Simulation summary

CdCl2-type CdBr2 (R-3m), +1.5% uniaxial strain along [11-20]
functional: r²SCAN+D3(BJ)
V/N: 29.1 Å³/atom

ZnSiN2 (zinc silicon nitride) (R3m), (0001)-plane biaxial strain: -1.5%
functional: PBE+D3(BJ)
V/N: 10.3 Å³/atom

zinc-blende SiGe, (001)-plane biaxial strain: -1.5%
functional: GW (G0W0@PBE)
calculated Eg^dir: 2.709 eV

zincite (zinc monoxide), at p = 7.5 GPa
functional: DFT-PBEsol
electron band mass: 0.14 mₑ
experiment: ZnO (wurtzite, P63mc) at ambient pressure: electron mass = 0.27 m_e

In4SbN3 (P-43m)
functional: revTPSS
remark: doubtful: it includes the strain energy of another functional's geometry
formation energy from the elements: 0.38 eV/atom

InAl3P4 (R3m)
functional: PET-OMAD-S (machine-learned potential)
Voigt–Reuss–Hill shear modulus: 37.65 GPa
polycrystalline Young's modulus (Hill): 97.23 GPa
C11: 135.0 GPa
C12: 52.82 GPa
C13: 43.76 GPa
C33: 148.2 GPa

RuOs3Al8 (Immm)
functional: PET-OMAD-S (machine-learned potential)
V/N: 13.8 Å³/atom

CaCuO2 (P4/mmm), (100)-plane biaxial strain: -1%
functional: DFT-PBEsol
total EPC strength λ: 0.110
average distance an electron travels between collisions at 300 K: 31.21 nm

Ga4P3As (P-4m2)
functional: HSE06@PBE
calculated band gap Eg: 2.05 eV
experiment: GaP0.75As0.25 (alloy, F-43m): band gap = 2.12 eV (300 K, indirect, single-crystal epitaxial film, optical measurement)

WC-type molybdenum monocarbide
functional: PET-OMAD-S (machine-learned potential)
remark: without LO-TO splitting
highest phonon wavenumber at q = 0 (without LO–TO splitting): 590 cm-1

NaYSe2 (R-3m)
functional: HSE06@PBE
calculated band gap Eg: 2.78 eV

LaAl2Ga2 (P-3m1)
functional: PET-OMat-S (machine-learned potential)
lowest zone-center optical phonon frequency (negative if imaginary): 52.48 cm-1

NaNCO (R3m), (0001)-plane biaxial strain: +0.5%
functional: mBJ
mh* (harmonic average over directions): 3.211 mₑ

Ag (Fm-3m), at 3 GPa
functional: SCC-DFTB (tight binding)
DOS within ~0.2 eV of EF: 0.330 states/eV per atom
mean Fermi velocity ⟨vF⟩: 11.80 10⁵ m/s

LaAg3B2 (P6/mmm)
functional: DFT-PBEsol
formation energy from the elements: 0.35 eV/atom

AgRh (P4/mmm)
functional: DFT-PBEsol
remark: doubtful: the cell and its end members may not have kept one structure
enthalpy of mixing ΔH_mix with respect to pure Fm-3m rhodium and Fm-3m silver: 356.2 meV atom⁻¹

cubic barium difluoride (Fm-3m)
functional: DFT (LDA)
remark: without LO-TO splitting
highest phonon wavenumber at q = 0 (without LO–TO splitting): 256 cm-1
experiment: highest zone-centre phonon = 240.9 cm⁻¹ (fluorite, single crystal, 300 K, Raman spectroscopy)

hcp lutecium
functional: DFT-r2SCAN
V/N: 29.0 Å³/atom
experiment: volume = 29.69 Å³/atom (diffraction)

CdHgS2 (P-4m2)
functional: DFT-PBEsol
calculated band gap Eg: 0.19 eV

Al2AsSb (P-4m2), +1.2% [001] uniaxial strain
functional: DFT-HSE06
calculated band gap Eg: 1.41 eV

cubic zinc telluride, +1% [111] uniaxial strain
functional: bond-order (force field)
V/N: 27.5 Å³/atom
experiment: unstrained ZnTe (F-43m): volume = 28.22 Å³/atom (diffraction)

hawleyite (cadmium(II) sulfide)
functional: DFT-PBEsol
Voigt–Reuss–Hill shear modulus: 17.50 GPa
polycrystalline Young's modulus (Hill): 47.95 GPa
C11: 74.33 GPa
C12: 55.07 GPa
C44: 26.08 GPa
experiment: CdS (P63mc): shear modulus = 15 GPa, Young's modulus = 42 GPa

GaBr3 (gallium bromide) (R-3c)
functional: DFT-PBEsol
V/N: 25.5 Å³/atom
experiment: GaBr3 (P21/c): volume = 32.76 Å³/atom (diffraction)

SrZn2As2 (P-3m1)
functional: PET-OMAD-S (machine-learned potential)
bulk modulus B: 58 GPa

fluorite-type strontium dichloride, -1.5% [111] uniaxial strain
functional: DFT-r2SCAN
V/N: 28.4 Å³/atom
experiment: unstrained SrCl2 (Fm-3m): volume = 28.30 Å³/atom (diffraction)

Ni3Y2S2 (R-3m), on the lattice of Ni3In2S2
functional: DFT-PBEsol
DOS within ~0.2 eV of EF: 0.401 states/eV per atom

RbInTe2 (I4/mcm)
functional: r²SCAN+rVV10
mh* (harmonic average over directions): 0.698 mₑ

rock-salt titanium(IV) carbide
functional: DFT-PBE
V/N: 10.2 Å³/atom
experiment: volume = 10.13 Å³/atom (diffraction)

3C-carborundum (F-43m)
functional: GW (G0W0@PBE)
calculated band gap Eg: 2.22 eV
experiment: band gap = 2.2 eV (β (cubic, diamond-type))

CuAu-ordered GaAlN2 (P-4m2), +1.6% biaxial strain in the (001) plane
functional: LAK
mh* (harmonic average over directions): 0.583 mₑ
ΔE vs. the undeformed cell: 4.044 meV atom⁻¹
average in-plane normal stress (+ tensile, − compressive): 4.505 GPa

TiMoC (P3m1)
functional: DFT-PBEsol
remark: doubtful: the cell is unstable against strain in DFT
C11: 423.4 GPa
C12: 160.7 GPa
C13: 123.2 GPa
C33: 415.7 GPa
C44: 4.97 GPa

B1 strontium monoselenide, (001)-plane biaxial strain: -2.4%
functional: optB88-vdW
V/N: 29.4 Å³/atom
experiment: unstrained SrSe (Fm-3m): volume = 30.23 Å³/atom (diffraction)